Hf3Ti2Ga3 (space group #193) was studied in DFT (PBEsol), where its magnetic moment equals 0.1 μB/atom.
TiGeO4 (space group Cmmm) was studied in DFT (PBE) (remark: without LO-TO splitting), where its highest Γ-point phonon frequency equals 772 1/cm.
AlN (space group F-43m) was studied in PBE+D3, where its cell volume per atom equals 11 A^3/atom. In the lab, AlN (P63mc) shows a volume of 10.43 Å³/atom (diffraction).
Co4Hf4Ge7 (space group #139) ((001) in-plane biaxial strain of +1%) was studied in DFT (PBE), where its lattice parameter a equals 13.33 Å, its cell length c equals 5.182 Å, its volumetric mass density equals 10.51 g cm⁻³, its mean NN distance equals 2.549 Å, its shortest bond length from Ge to its first coordination sphere equals 2.446 Å and its d_max from Ge to its first coordination shell equals 3.142 Å.
hcp Hf (space group #194) (under 4.5 GPa) was studied in DFT (PBE), where its cell volume per atom equals 22 A^3/atom. Experimentally, Hf (P63/mmc) at ambient pressure has a volume of 22.38 Å³/atom (diffraction).
Within EAM (force field), L10 NiFe ((001) in-plane biaxial strain of -2%) (remark: without LO-TO splitting) is found to have a highest Γ-point phonon frequency of 497 1/cm.
Within PET-MAD-S 1.6 (machine-learned potential), C16 Zr2Rh is found to have an E_f of -0.6 eV per atom.
Within DFT (PBE), ordered Sn0.5Si0.5O2 (space group #5) is found to have a lattice parameter a of 13.29 Å, a b lattice parameter of 5.080 Å, a cell length c of 9.241 Å, a volumetric mass density of 2.998 g cm⁻³, a mean NN distance of 1.741 Å and a conventional-cell β of 131.5 deg.
MgCr7O12 (space group #204) was studied in r2SCAN meta-GGA, where its magnetic moment equals 1.0 μB/atom.
Within DFT (PBEsol), LaYPt4Ga4 (space group #99) (under 4 GPa) is found to have a lattice parameter a of 4.113 Å, a cell length c of 10.62 Å, a volumetric mass density of 11.89 g cm⁻³, a mean NN distance of 2.599 Å, a shortest bond length from Pt to its first coordination sphere of 2.391 Å and a d_max from Pt to its first coordination shell of 2.533 Å.
ordered ZnS0.5Se0.5 (space group #8) was studied in Stillinger-Weber (force field), where its cell volume per atom equals 21 A^3/atom.
RuNiTi2 (space group #123) (under 6 GPa) was studied in DFT (PBE), where its cell volume per atom equals 14 A^3/atom.
Within DFT (PBE), V2TaTiC4 (space group #12) (remark: doubtful: it includes the strain energy of another functional's geometry) is found to have an E_f of -0.6 eV per atom.
ordered Zr0.25Ti0.75Si2 (space group #21) ((001) in-plane biaxial strain of +0.5%) was studied in DFT (PBE), where its d_max from Ti to its first coordination shell equals 2.868 Å and its strain perpendicular to the (001) plane equals -0.167 %.
Within DFT (PBE), Ba3Mg2CdB3O9F3 (space group #146) is found to have an electron effective mass m* of 0.54 m₀.
Within DFT (PBEsol), ordered Sn0.1Si0.4Ge0.5 (space group #82) is found to have a theoretical direct gap E_g,dir of 1.097 eV.